ZrNbMo2Ge2 (P4mm); DFT-PBEsol (remark: doubtful: the cell is unstable against strain in DFT); c11: 210.9 GPa; c12: 249.3 GPa; c13: 111.6 GPa; c33: 364.9 GPa; c44: 78.10 GPa
N2O (Pnma, #62), under 4 GPa; TASK; calculated E_gap: 6.86 eV
Li2CdGeSe2Te2 (C2, #5); hybrid DFT (HSE06); ΔEf: -0.74 eV atom⁻¹
ZrNi3B (Pm-3m, #221); DFT (LDA); average volume per atom: 11.5 Å^3/atom
pyrite-type SiO2; DFT-PBEsol; average volume per atom: 7.4 Å^3/atom; vs lab value: SiO2 (P3221): volume 12.58 Å³/atom (298 K, diffraction)
Li2CdI4 (Cmmm, #65); DFT-PBEsol; electron effective mass m*: 0.39 m_e
Zr2CoNi (P2_1/m, #11), biaxially strained by +1% in the (001) plane; DFT (LDA); DOS within ~0.2 eV of EF: 0.787 states/eV per atom; energy difference ΔE with respect to the unstrained lattice: 1.655 meV per atom; mean biaxial stress (tension positive): 1.702 GPa
SnSi6C7 (I-4m2, #119); PET-OMAD-S (machine-learned potential) (remark: without LO-TO splitting); ω_max(Γ): 869 1/cm
chalcopyrite CuAlS2; hybrid DFT (HSE06); calculated E_gap: 3.17 eV; vs lab value: band gap 3.5 eV (chalcopyrite)
half-Heusler NbIrGe (F-43m, #216); hybrid DFT (HSE06) (remark: without LO-TO splitting); ω_max(Γ): 226 1/cm
beta-ZrSi; WC; ΔEf: -1.03 eV atom⁻¹; vs lab value: ZrSi (phase not stated): formation enthalpy -35 kcal/mol (298 K)
Sc3Se2S2 (C2/m), +2% biaxial strain in the (001) plane; DFT (r2SCAN); min. optical phonon freq. at Γ (imag. as negative): 101.7 1/cm
Zn2Pb2Bi3As (C2, #5); WC; DOS within ~0.2 eV of EF: 0.184 states/eV per atom
MgCd2Se3 (P3m1, #156); PET-OMAD-S (machine-learned potential); average volume per atom: 27.5 Å^3/atom
Ti3WC2As2 (P3m1); DFT-PBEsol; average volume per atom: 12.9 Å^3/atom
ZrZn2Ge (P4/mmm, #123); DFT (r2SCAN); calculated E_gap: 0.00 eV
MoAuAl (I4mm, #107); DFT-PBEsol; average volume per atom: 15.5 Å^3/atom
MoCo2B2 (I4/mmm, #139), constrained to the NbCo2B2 lattice; WC; DOS within ~0.2 eV of EF: 0.680 states/eV per atom
ScAl5N6 (P-4m2), -0.8% biaxial strain in the (110) plane; PET-MAD-S 1.6 (machine-learned potential); average volume per atom: 11.0 Å^3/atom
chalcopyrite MgGeAs2; hybrid DFT (HSE06) (remark: without LO-TO splitting); ω_max(Γ): 295 1/cm
CsGaSbH (P3m1); DFT (r2SCAN) (remark: without LO-TO splitting); ω_max(Γ): 1632 1/cm
Lu2InSe (R-3m); hybrid DFT (HSE06); calculated E_gap: 0.00 eV
Be5SSe4 (R3m); DFT (r2SCAN); total (electronic + ionic) dielectric constant: 7.4
Pb3Ge5 (Amm2, #38), biaxially strained by +0.75% in the (010) plane; DFT (r2SCAN); DOS within ~0.2 eV of EF: 0.177 states/eV per atom; energy difference ΔE with respect to the unstrained lattice: 0.902 meV per atom; mean biaxial stress (tension positive): 0.616 GPa
Co4HfV3 (Im-3m); PET-OMat-S (machine-learned potential); ΔEf: -0.11 eV atom⁻¹
TiCuB (Cmcm, #63); DFT (r2SCAN); min. optical phonon freq. at Γ (imag. as negative): 184.2 1/cm
Bi2In2S3O3 (P1, #1); DFT-PBEsol; total (electronic + ionic) dielectric constant: 25.0
B2 PdCu (Pm-3m, #221); OFR2; avg. Fermi velocity vF: 3.013 10⁵ m/s
Cs2K3NaH4Br2 (Amm2, #38); DFT-PBEsol (remark: without LO-TO splitting); ω_max(Γ): 908 1/cm
NbWAl (I4mm, #107); rev-vdW-DF2; average volume per atom: 16.5 Å^3/atom
BaRhAl4Si2 (P4/mmm, #123); PET-OMat-S (machine-learned potential); c44: 60.87 GPa; VRH Poisson's ratio: 0.243; polycrystalline longitudinal sound velocity: 5.931 km s⁻¹; transverse elastic wave velocity in the polycrystal: 3.455 km s⁻¹; Debye temperature from elastic constants: 424.2 K
Mg6TiNb2Pb3 (C2/m); DFT (r2SCAN); mean interatomic distance between titanium and its 12 nearest neighbouring atoms: 3.063 Å; mean interatomic distance between niobium and its 12 nearest neighbouring atoms: 3.071 Å